Calculated properties

α-BaZn2As2 (No. 62) / r2SCAN0 / a-axis length: 10.022 Å / lattice parameter b: 4.240 Å / c lattice constant: 10.861 Å [experiment: a = 10.01, b = 4.246, c = 10.91 Å (diffraction, on the paper's own axes)]